First-principles data

Formula, Symmetry, Case, Functional, Remark, Result, measured
PbAl2S4, Cccm, +1% biaxial strain in the (001) plane, DFT (PBEsol), -, longest distance from Al to its first shell of neighbours 2.298 Å; strain normal to the (001) plane -0.693 %, -
SnHfS4, -, "sheet, lattice parameters set to HfSnSe4 values", DFT (PBEsol), -, electron affinity 6.33 eV, -
4H-Ge, P63/mmc, "+2% biaxial strain in the (0001) plane, other dimensions held", HSE06 hybrid DFT, "doubtful: the step to a band edge, which was taken from another method's bands, may not hold here", computed band gap 0.00 eV, -
A15 GaMo3, "Pm-3n, #223", "biaxial ε∥ = -2%, (001) plane", PET-MAD-S 1.6 (machine-learned potential), -, volume 14.7 Å³/atom, "unstrained GaMo3 (Pm-3n): volume = 15.05 Å³/atom (45 K, diffraction)"
GaIn3O6, "R-3, #148", "R-3 ordered phase, 50% dissimilar pairs", DFT (PBEsol), -, volume 12.0 Å³/atom, -
hafnium trisulfide (HfS3), "P2_1/m, #11", "biaxial ε∥ = +3%, (001) plane", r2SCAN+rVV10, doubtful, hole mass (harmonic mean over directions) 1.332 m_e, -
3C-SiC, F-43m, -, r2SCAN meta-GGA, -, computed smallest direct gap 5.078 eV, "smallest direct gap = 6.0 eV (cubic, 300 K)"
silica (SiO2), "Ama2, #40", -, r2SCAN meta-GGA, -, volume 15.2 Å³/atom, SiO2 (P3121): volume = 12.58 Å³/atom (diffraction)